compound, symmetry, functional, volume per atom [Å³/atom], lab value
orthorhombic sodium trifluoromanganate, Pnma, HSEsol, 12, volume = 12.76 Å³/atom (diffraction)
orthorhombic CsYHgSe₃, Cmcm, vdW-DF-cx, 30, "volume = 30.65 Å³/atom (153 K, diffraction)"
monoclinic tantalum(III) chloride, C2/m, HSE06+D3, 22, TaCl3 (Fd-3m): volume = 41.17 Å³/atom (diffraction)
monoclinic KZn₄(BO₃)₃, P2/c, vdW-DF-cx, 13, volume = 12.70 Å³/atom (diffraction)